BS (R3m): theory against experiment

### Lattice constant a
| source | value | notes |
|---|---|---|
| r2SCAN+rVV10 | 3.034 Å | calculated |
| expt. | 3.052 Å | rhombohedral, gamma-GaS type, hexagonal setting, powder X-ray diffraction |

### Lattice constant c
| source | value | notes |
|---|---|---|
| r2SCAN+rVV10 | 20.62 Å | calculated |
| expt. | 20.412 Å | rhombohedral, gamma-GaS type, hexagonal setting, powder X-ray diffraction |